Simulation summary

Task: estimate the PBE result for FeCoPtNi (Pmmm) (under 4.5 GPa).
Answer: a-axis length 3.612 Å, unit-cell parameter b 3.629 Å, c 3.716 Å, density 12.57 g/cm3, average nearest-neighbor distance ⟨dNN⟩ 2.560 Å and distance from cobalt to the closest atom in its first coordination shell 2.560 Å

Q: What does r2SCAN give for K₂FeTe₂O₆ (C2/m)?
A: The largest local spin magnetic moment μ_spin is 3.650 Bohr magnetons.

Q: What does PBEsol give for K₂TaNbO₆ (P4/mmm) (under 8 GPa)?
A: The relative volume variation is -3.663 %.

Task: estimate the r2SCAN result for In4P3As (I-42m).
Answer: a-axis length 5.955 Å, c 11.91 Å, density 4.931 g/cm3 and average nearest-neighbor distance ⟨dNN⟩ 2.567 Å

Task: estimate the PBEsol result for RhCu₂Al₆ (C2/m).
Answer: D(E) averaged from about 0.2 eV below to about 0.2 eV above EF 0.289 states/eV per atom

Q: What does PBE give for a sheet of InTe (+0.5% biaxial strain in its plane)?
A: The hole effective mass mh* harmonically averaged over directions is 2.773 m_e, the E(ε) − E(0) is 0.222 meV per atom and the average in-plane stress (tensile positive) is 0.257 N/m.

Task: estimate the PBE+D3(BJ) result for Re₃SnS₆Se₂ (Pm).
Answer: cell volume per atom 19.1 Å³ per atom

Task: estimate the r2SCAN result for In₃AlO₆ (R3) (remark: doubtful: it includes the strain energy of another functional's geometry).
Answer: E_f -2.14 eV/atom

Task: estimate the PBEsol result for LaScO3 (P2/m).
Answer: cell volume per atom 13.8 Å³ per atom
Experiment gives LaScO3 (Pnma) a volume of 13.31 Å³/atom (diffraction).

Q: What does GLLB-SC give for SnGe₅N₈ (F-43m) (uniaxial strain ∥ [001]: +0.8%) (remark: doubtful)?
A: The hole effective mass mh* harmonically averaged over directions is 0.959 m_e.

Task: estimate the PBEsol result for Si₂GeN₄ (P2₁/m) (uniaxial strain ∥ [010]: +2%, transverse dimensions constant).
Answer: conduction-band effective mass 0.41 m_e

Task: estimate the GFN1-xTB (tight binding) result for Ga₂AlAs₃ (I-4m2) ((001) plane strained biaxially by +3%, remaining dimensions unchanged).
Answer: E(ε) − E(0) 15.08 meV per atom and avg. in-plane stress (+ = tension) 3.277 GPa

Task: estimate the r2SCAN result for Pb₂HfTiO₆ (Pmm2).
Answer: minimum optical phonon frequency ω_min at the Γ point (imaginary modes negative) -27.08 cm-1

Task: estimate the PBE result for baddeleyite-type hafnium(IV) oxide (+5.4% shear, axes [001] and [010]).
Answer: average nearest-neighbor distance ⟨dNN⟩ 2.069 Å, distance from hafnium to the closest atom in its first coordination shell 2.033 Å and longest center-to-vertex distance in the Hf coordination polyhedron 2.353 Å

Q: What does PBE give for LiAg₃Cl₄ (P-43m) ((001) plane strained biaxially by -3%, remaining dimensions unchanged)?
A: The average nearest-neighbor distance ⟨dNN⟩ is 2.426 Å, the distance from chlorine to the closest atom in its first coordination shell is 2.338 Å and the longest center-to-vertex distance in the Cl coordination polyhedron is 2.574 Å.

Task: estimate the r2SCAN result for CsCl-type TiRu.
Answer: D(E) averaged from about 0.2 eV below to about 0.2 eV above EF 0.226 states/eV per atom and average electron speed at the Fermi level 7.352 10⁵ m/s

Q: What does vdW-DF-cx give for Pd₂BiSb (P-6m2)?
A: The cell volume per atom is 21.3 Å³ per atom.

Q: What does PBE give for KLiTa2O6 (R3)?
A: The computed band-gap energy is 2.70 eV.

Q: What does r2SCAN give for Al₃SbAs₂O₁₂ (C2)?
A: The computed minimum direct band gap is 4.095 eV.

Q: What does r2SCAN give for defect chalcopyrite zinc selenogallate (I-4) (+1% isotropic strain within the (001) plane)?
A: The conduction-band effective mass is 0.17 m_e.

Q: What does PBE give for MnSe (R-3m)?
A: The largest local spin magnetic moment μ_spin is 4.541 Bohr magnetons.

Q: What does LAK give for Ti₂TaC₂Si (P6₃mc)?
A: The computed band-gap energy is 0.00 eV.

Q: What does CHGNet 0.3.0 (machine-learned potential) give for orthorhombic molybdenum hemicarbide (under 2.5 GPa) (remark: without LO-TO splitting)?
A: The highest Γ-point phonon frequency is 538 cm-1.

Task: estimate the PBE result for BiTe (bismuth monotelluride) (Fm-3m) (+1% isotropic strain within the (110) plane).
Answer: computed band-gap energy 0.00 eV

Q: What does PBEsol give for AlPtCu2 (P2/m)?
A: The cell volume per atom is 13.0 Å³ per atom.

Task: estimate the rSCAN result for VN (vanadium(III) nitride) (Fm-3m) (at the lattice parameters of NbN).
Answer: magnetic moment 0.92 μB per atom

Q: What does PBEsol give for NiAuSn₆Bi₂ (C2) (-2.25% isotropic strain within the (010) plane)?
A: The longest center-to-vertex distance in the Ni coordination polyhedron is 2.762 Å and the out-of-plane strain normal to (010) is 2.251 %.

Q: What does rev-vdW-DF2 give for tetragonal YOCl (P4/nmm)?
A: The hole effective mass mh* harmonically averaged over directions is 0.945 m_e.

Q: What does BLYP give for CdZnO₂ (Cm)?
A: The computed minimum direct band gap is 0.213 eV.

Q: What does r2SCAN give for ZrWSn₂Se₄S₄ (C2/m) (-0.75% isotropic strain within the (100) plane)?
A: The longest center-to-vertex distance in the Zr coordination polyhedron is 2.713 Å and the out-of-plane strain normal to (100) is 0.656 %.

Task: estimate the r2SCAN result for B1 hafnium(IV) carbide.
Answer: bulk modulus K 253 GPa
When it is measured, the bulk modulus is 242 GPa (room-temperature experiment of Brown et al. 1966).

Task: estimate the PBE+U result for Mn₂TeSe₂O₈ (C2/c).
Answer: a-axis length 13.30 Å, unit-cell parameter b 5.496 Å, c 12.14 Å and angle β between the conventional lattice vectors a and c 99.20 degrees